compound & space group & method & average volume per atom [A^3/atom] & experiment \\
\hline
AgSrO2 & C2/m, #12 & r²SCAN & 15.4 & - \\
NiS3 & P1, #1 & GGA-PBE & 24.5 & - \\
Tl3GdO4 & R-3m, #166 & r²SCAN & 17.1 & - \\
BIBO (BIBO) & - & r²SCAN+D4 & 11.0 & volume 11.13 Å³/atom (diffraction) \\
Li2CoGe & F-43m, #216 & r²SCAN & 12.9 & - \\
zirconium sulfocarbide & R-3m, #166 & r²SCAN & 15.7 & Zr2CS (P63/mmc): volume 15.12 Å³/atom (diffraction) \\
dicesium telluride & Fm-3m, #225 & optB86b-vdW & 57.3 & - \\
SrBeSi2N4 & P-62c & GGA-PBE & 12.3 & - \\